Benchmark for K2Na2Sm4Ta2O13 (C2/c)

Volume. Experiment gives 15.02 Å³/atom (294 K, diffraction). Calculations give 14.98 Å³/atom with r2SCAN meta-GGA.